Benchmark for rhombohedral B4C

### Transverse speed of sound
| source | value | notes |
|---|---|---|
| r²SCAN+D3 | 8.7 km/s | calculated |
| revTPSS | 8.31 km/s | calculated |
| optB86b-vdW | 8.39 km/s | calculated |
| r²SCAN+D4 | 8.7 km/s | calculated |
| vdW-DF2 | 8.77 km/s | calculated |
| DFT-PBEsol | 8.29 km/s | calculated |
| DFT-PBE | 8.44 km/s | calculated |
| DFT (LDA) | 8.32 km/s | calculated |
| LAK | 8.97 km/s | calculated |
| rev-vdW-DF2 | 8.39 km/s | calculated |
| PBE+D3 | 8.41 km/s | calculated |
| DFT (r2SCAN) | 8.71 km/s | calculated |
| BEEF-vdW | 8.53 km/s | calculated |
| MS2 | 8.74 km/s | calculated |
| measured | 8.9 km/s | polycrystal, ultrasonic |

### Static dielectric constant
| source | value | notes |
|---|---|---|
| B3LYP | 8.07 | calculated |
| DFT-PBEsol | 9.31 | calculated |
| r²SCANh | 8.32 | calculated |
| PBE0 | 8.08 | calculated |
| HSE06+D3 | 8.13 | calculated |
| hybrid DFT (HSE06) | 8.14 | calculated |
| r²SCAN+rVV10 | 8.75 | calculated |
| DFT (LDA) | 9.13 | calculated |
| RPBE | 9.25 | calculated |
| DFT-PBE | 9.2 | calculated |
| r²SCAN0 | 7.95 | calculated |
| DFT (r2SCAN) | 8.73 | calculated |
| BLYP | 8.94 | calculated |
| PBE+D3 | 9.2 | calculated |
| measured | 10 | rhombohedral |

### Shear modulus
| source | value | notes |
|---|---|---|
| DFT-PBEsol | 172 GPa | calculated |
| MS2 | 192 GPa | calculated |
| RPBE | 174 GPa | calculated |
| revPBE | 175 GPa | calculated |
| SCAN | 192 GPa | calculated |
| BLYP | 185 GPa | calculated |
| PBE0 | 191 GPa | calculated |
| DFT-PBE | 176 GPa | calculated |
| hybrid DFT (HSE06) | 190 GPa | calculated |
| DFT (r2SCAN) | 189 GPa | calculated |
| DFT (LDA) | 178 GPa | calculated |
| HSE06+D3 | 191 GPa | calculated |
| r²SCANh | 193 GPa | calculated |
| vdW-DF3-opt2 | 175 GPa | calculated |
| measured | 188 GPa | ceramic, hot pressed, 21.7 wt% C |
| measured | 186.5 GPa | 298 K, average of two sources |
| measured | 190 GPa | 300 K |
| measured | 185 GPa | ceramic, density 2.50 g/cm3, ultrasonic velocity |

### Young's modulus
| source | value | notes |
|---|---|---|
| hybrid DFT (HSE06) | 451 GPa | calculated |
| DFT (r2SCAN) | 446 GPa | calculated |
| revPBE+D3 | 426 GPa | calculated |
| DFT (LDA) | 428 GPa | calculated |
| DFT-PBEsol | 415 GPa | calculated |
| SCAN | 454 GPa | calculated |
| MS2 | 454 GPa | calculated |
| DFT-PBE | 420 GPa | calculated |
| PBE0 | 452 GPa | calculated |
| B3LYP | 460 GPa | calculated |
| RPBE | 413 GPa | calculated |
| BLYP | 431 GPa | calculated |
| HSE06+D3 | 456 GPa | calculated |
| r²SCAN+D4 | 450 GPa | calculated |
| measured | 450 GPa | rhombohedral, 293 K |

### Formation energy
| source | value | notes |
|---|---|---|
| DFT (LDA) | -0.033 eV/atom | calculated |
| HSEsol | -0.034 eV/atom | calculated |
| revTPSS | -0.03 eV/atom | calculated |
| DFT (r2SCAN) | -0.048 eV/atom | calculated |
| PBE+D3 | -0.031 eV/atom | calculated |
| vdW-DF2 | -0.063 eV/atom | calculated |
| DFT-PBE | -0.03 eV/atom | calculated |
| r²SCANh | -0.048 eV/atom | calculated |
| B3LYP | -0.051 eV/atom | calculated |
| DFT-PBEsol | -0.033 eV/atom | calculated |
| MACE-MPA-0 (a learned potential that was trained on PBE), at its own relaxed structure and not DFT's | -0.029 eV/atom | calculated |
| PBE0 | -0.034 eV/atom | calculated |
| r²SCAN+D4 | -0.048 eV/atom | calculated |
| hybrid DFT (HSE06) | -0.033 eV/atom | calculated |
| measured | -71.1 kJ/mol, or -0.147 eV/atom | formation enthalpy, 298.15 K |
| measured | -17.1 kcal/mol, or -0.148 eV/atom | formation enthalpy, 298 K |
| measured | -71.58 kJ/mol, or -0.1484 eV/atom | formation enthalpy, 298 K |
| measured | -72 kJ/mol, or -0.149 eV/atom | formation enthalpy, rhombohedral, 298 K |

### Cohesive energy
| source | value | notes |
|---|---|---|
| r²SCAN+rVV10 | 6.63 eV/atom | calculated |
| RPA, on the r²SCAN structure | 5.95 eV/atom | calculated |
| diffusion Monte Carlo, on the r²SCAN structure | 6.39 eV/atom | calculated |
| diffusion Monte Carlo on cohesion (with LDA's fixed nodes) | 6.36 eV/atom | calculated |
| AFQMC, on the r²SCAN structure | 6.34 eV/atom | calculated |
| DFT (r2SCAN) | 6.52 eV/atom | calculated |
| measured | 6.36 eV per atom | rhombohedral, atomization energy from thermochemical data at 298 K |
| measured | 3020 kJ/mol, or 6.26 eV per atom | - |